Calculated properties

Calculations on ScInAlGaO6 [Cm] with PBEsol yield a ρ_calc of 4.956 g/cm3, an average nearest-neighbour interatomic distance of 1.867 Å, a lattice parameter along the a axis of 12.85 Å, a b of 3.169 Å, a c-axis length of 5.927 Å and a cell angle beta (conventional cell) of 101.9 °.
With SevenNet-l3i5 (machine-learned potential), we obtain for rhombohedral SnGeTe2 (11-20) [R3m, rhombohedral] (8.6 Å thin film) a surface energy per unit area of 0.21 J/m^2.
With revPBE, we obtain for zinc-blende CdTe (110) [F-43m, cubic] (11.4 Å thin film) a conduction band minimum below the vacuum level of 3.54 eV. When CdTe (zinc blende, F-43m) is measured, the electron affinity is 4.28 eV (300 K).
Calculations on the (010) surface of MnP-type PdGe [Pnma] (7.1 Å film) with PBEsol yield a work function φ of 4.59 eV.
With PBE, we obtain for cubic PbGe (110) [F-43m, cubic] (11.4 Å thin film) an average nearest-neighbour interatomic distance of 2.781 Å, a slab thickness between the outermost nuclei of 9.782 Å and a closest atom–atom distance of 2.755 Å.
Calculations on a Co atom occupying a Pt lattice site in orthorhombic Ir6Pt [Immm, orthorhombic] (with 25% cobalt) with PBEsol (remark: doubtful) yield a total spin magnetic moment of the cell of 1.52 Bohr magnetons.
Calculations on a neutral Cd-on-Zn antisite (site 4 of 4) in trigonal CdZn2Se3 [P3m1, trigonal] (cell size N_atoms = 48) with PBE0@PBE yield a calculated maximum gap around the Fermi energy of 2.425 eV and a calculated HOMO-LUMO gap of 2.425 eV.
With rVV10, we obtain for orthorhombic SnSi3 [Pmn2_1, orthorhombic] a calculated E_g of 0.24 eV.
With r2SCAN, we obtain for 3C-GaP (110) (13.5 Å thin film) an IP of 5.58 eV. Measurements on it find an ionisation energy of 5.95 eV ((110) face).
With PBE, we obtain for trigonal AlGaNAs [P3m1, trigonal] a DOS near E_F (about ±0.4 eV) of 0.129 states/eV per atom.
With PET-MAD-S 1.6 (machine-learned potential), we obtain for an Al atom occupying a Pt lattice site in trigonal ZrPtSe4 [P-3m1, trigonal] (substituted fraction x = 1/4) (remark: doubtful: it includes the strain energy of another functional's geometry) a substitution energy E_sub of -0.58 eV.
With PBE, we obtain for rhombohedral GaAlO3 (11-20) [R-3, rhombohedral] (4.9 Å thin film) an IP of 6.75 eV.
With LDA, we obtain for Ag [Fm-3m] a ⟨v_F⟩ of 14.29 10⁵ m/s.
With PBEsol, we obtain for a Hf atom occupying a Ti lattice site in tetragonal Ti4NbRu5 [P4/m, tetragonal] (substituted fraction x = 1/12) a lattice parameter along the a axis of 6.877 Å, a c-axis length of 3.080 Å, a mean distance between the dopant and its 8 nearest neighbours of 2.698 Å and a lattice volume change on a per-atom basis of 1.144 %.
With BLYP, we obtain for half-Heusler ScPdSb (110) [F-43m, cubic] (6.7 Å thin film) (remark: doubtful: it includes the strain energy of another functional's geometry) a surface energy per unit area of 0.84 J/m^2.
With PBE, we obtain for hexagonal Sc2In (11-20) [P6_3/mmc, hexagonal] (7.6 Å thin film) a work function φ of 3.82 eV.
Calculations on a neutral Li-on-In antisite in Li3InGa [R3m] (35-atom cell) with PW91 yield a DOS near E_F (about ±0.4 eV) of 0.223 states/eV per atom.
Calculations on β-Sn3N4 (0001) (3.4 Å thin film) with LDA (remark: doubtful: the cells may differ in a second way, such as a distortion that only some of them made, so their differences needn't come from the stated change) yield a calculated minimum direct energy gap of 1.448 eV. As measured, bulk Sn3N4 (γ, spinel, Fd-3m) has a band gap of 1.55 eV.
With PBEsol+SOC, we obtain for the (0001) surface of WSn2 [P6222] (10.0 Å film) (remark: doubtful: it includes the strain energy of another functional's geometry) a surface energy per unit area of 1.04 J/m^2.
Calculations on rock-salt LiCl [Fm-3m] with HSE06@PBE yield a calculated E_g of 7.76 eV. As measured, it has a band gap of 9.5 eV (rock-salt, approximate).
With r2SCAN, we obtain for a (010)-oriented surface of lautite (CuAsS) [Pnma, orthorhombic] (3.8 Å thin film) a DOS near E_F (about ±0.2 eV) of 0.167 states/eV per atom.
With PBEsol, we obtain for tetragonal NbCrC (100) [P4/nmm, tetragonal] (6.2 Å thin film) a work function φ of 3.95 eV.
With PBEsol, we obtain for monoclinic RbNaH2O2 [Pm, monoclinic] a calculated maximum gap around the Fermi energy of 2.569 eV and a calculated HOMO-LUMO gap of 2.569 eV.
With PW91, we obtain for B1 CaTe (001) (9.4 Å thin film) a calculated E_g of 1.73 eV. In experiments on bulk CaTe (Fm-3m), the optical gap is 4.1 eV.